formula, space group, theory, remark, formation energy [eV per atom], expt.
calcium lanthanum silicide CaLaSi2, "Cmcm, No. 63", PBEsol, -, -0.7, -
Ba3SrPd2Au intermetallic, "R3m, No. 160", PBEsol, -, -0.5, -
BaPbHfZrO6, "Cm, No. 8", SevenNet-l3i5 (machine-learned potential), -, -2.9, -
Hf3Ti5Co4Au4, Cm, r2SCAN, -, -0.4, -
beta-silver gallium oxide, -, SevenNet-0 (machine-learned potential), -, -1.2, -
BaSrCdPBi, "Cmc21, No. 36", PBEsol, -, -0.9, -
CsH2PO4 (cesium dihydrogen phosphate), "Fdd2, No. 43", SevenNet-l3i5 (machine-learned potential), -, -1.8, CsH2PO4 (P21/m): formation enthalpy = -374 kcal/mol (298 K)
BaSrCa4P2Sb2, I4mm, r2SCAN, -, -1.2, -
α-silicon nitride, -, SOGGA, -, -1.3, "formation enthalpy = -828.7 kJ/mol (powder, 298.15 K, fluorine combustion calorimetry)"
molybdenum cobalt silicide MoCoSi, "F-43m, No. 216", PBEsol, -, -0.3, -
SnGeBi4Te8, P2/m, r2SCAN, doubtful: it includes the strain energy of another functional's geometry, -0.2, -
vanadium tungsten carbide VW3C4, "Fmm2, No. 42", PET-OMat-S (machine-learned potential), -, -0.2, -